At the MACE-MPA-0 (machine-learned potential) level, Ru1 Si1 Zr1 (space group P6̄2m, #189) shows a cell volume per atom of 16.2 Å³ per atom. In experiments on it, the volume is 15.78 Å³/atom (diffraction). According to vdW-DF2, pyrochlore Lu₂V₂O₇ (under an applied pressure of 2 GPa) has a magnetic moment of 0.18 μ_B/atom. Experiment gives Lu2V2O7 (pyrochlore, Fd-3m) at ambient pressure a saturation moment per atom of 0.169 μB (4.2 K). At the HSE level, Co1 Ni1 (space group Pm3̄m, #221) (remark: doubtful: it includes the strain energy of another functional's geometry) shows a formation energy from the elements of -0.03 eV per atom. At the r2SCAN+rVV10 level, InBi4Se7 (space group P-3m1) (-2% biaxial strain in the (0001) plane) shows a ΔE vs. the undeformed cell of 4.188 meV atom⁻¹ and an average of the two in-plane principal stresses (tension taken as positive) of -1.399 GPa. At the GGA-PBEsol level, Al3 Ga2 Hg3 Pd1 (space group P6̄2m, #189) shows a formation energy from the elements of -0.09 eV per atom. According to PET-OMAD-S (machine-learned potential), Ga2 N5 Sc2 Y1 (space group R3m, #160) has a lowest zone-centre optic mode frequency (negative when imaginary) of 73.41 cm^-1. According to vdW-DF3-opt2, Ge1 P1 Pd5 (space group P4/mmm, #123) has a formation energy from the elements of -0.44 eV per atom. According to r²SCAN, Cu1 N2 Na5 (space group I4/mmm, #139) (under an applied pressure of 4 GPa) has a density of electronic states g(E) within roughly 0.2 eV on either side of the Fermi level of 0.324 states/eV per atom. At the AM05 level, Al2 Co1 Fe1 Mn2 Rh2 (space group P4̄m2, #115) shows a magnetic moment of 0.88 μ_B/atom. According to vdW-DF-cx, LaRuSbO6 (space group P312) has a cell volume per atom of 14.1 Å³ per atom. At the HSE06+D3(BJ) level, C40H42 (space group P-1) (at 1 GPa) shows a calculated E_gap of 1.97 eV. In experiments on C40H42 (P-1), the optical gap is 2.47 eV (film, optical absorption onset). At the r2SCAN+D3(BJ) level, Ba4PdCuZn2 (space group P-6m2) shows an elastic constant C33 of 20.55 GPa, an elastic constant C44 of 3.38 GPa, a VRH Poisson's ratio of 0.350, a polycrystalline P-wave velocity of 2.283 km s⁻¹, a speed of sound (shear waves, polycrystal) of 1.095 km s⁻¹ and a Debye temperature from elastic wave velocities of 110.0 K. According to HSE, Ca1 H6 Os1 Sr1 (space group F4̄3m, #216) has a calculated E_gap of 3.84 eV. At the r²SCAN level, Co1 Se2 (space group C2/m, #12) shows a cell volume per atom of 17.1 Å³ per atom. As measured, Co1 Se2 (Pa-3) has a volume of 16.76 Å³/atom (diffraction). According to MS2, Tl6 Zr1 (space group Fm3̄m, #225) (remark: doubtful: it includes the strain energy of another functional's geometry) has a formation energy from the elements of 0.04 eV per atom. At the HSE level, F2 O6 Sc1 Se2 Y1 (space group Pm, #6) ((010) plane strained biaxially by -0.8%) shows a calculated lowest direct bandgap of 5.258 eV. According to GGA-PBEsol, Mg3 N3 Nb1 (space group Cmcm, #63) has a density ρ of 3.813 g/cm3, a mean nearest-neighbor separation of 2.026 angstrom, a lattice constant a of 7.879 angstrom, a cell length b of 10.29 angstrom, a unit-cell parameter c of 4.467 angstrom and an avg. 1NN shell distance (Mg site) of 2.213 angstrom. According to HSE, As4 Bi4 Ga1 In7 (space group Pm, #6) has a calculated E_gap of 0.00 eV. According to PET-OMat-S (machine-learned potential), Ag1 Au4 Sn3 Sr2 (space group P4̄m2, #115) ((001) plane strained biaxially by +2%) has a cell volume per atom of 25.6 Å³ per atom. According to GGA-PBEsol, Ag1 Ga1 S2 (space group R3̄m, #166) (constrained to the AgInS₂ lattice) has a density of electronic states g(E) within roughly 0.2 eV on either side of the Fermi level of 0.180 states/eV per atom and an average Fermi velocity of 3.557 10⁵ m/s. At the r²SCAN level, Cd3Sn2SeTe4 (space group Imm2) shows a formation energy from the elements of -0.38 eV per atom. At the vdW-DF-cx level, Hf1 Pd1 Sc2 (space group P4/mmm, #123) shows a Debye temperature from elastic wave velocities of 302.8 K. At the rSCAN level, Mg2 Sn1 Y3 (space group P3̄m1, #164) (ε_biax = +2.4% in the (0001) plane, all other strains zero) shows a density of electronic states g(E) within roughly 0.2 eV on either side of the Fermi level of 0.632 states/eV per atom. At the rVV10 level, C6 Cl2 F4 (space group P2₁/c, #14) shows an incompressibility of 11 GPa.